Simulation summary

Formula & Symmetry & System & Theory & Result & experimental value \\
\hline
tetragonal Ti$_4$Rh$_2$Pt$_2$CuAg$_3$Al$_4$ & I$\bar{4}$2m & - & HSE06 & volume per atom 15 Å³ per atom & - \\
rhombohedral Na$_4$CdAs$_2$ & R$\bar{3}$m & (11$\bar{2}$0) surface, 12.8 Å film & HISS & calculated E$_{gap}$ 1.1 eV & - \\
BiCoO3 & Pnma & - & HSE12+SOC & calculated E$_{gap}$ 2.1 eV & BiCoO3 (tetragonal perovskite, P4mm): band gap = 1.7 eV (powder, soft X-ray emission and absorption) \\
bcc Fe & Im-3m & (110) surface, 9.9 Å film & PBEsol & net magnetization 2.3 Bohr magnetons per atom & - \\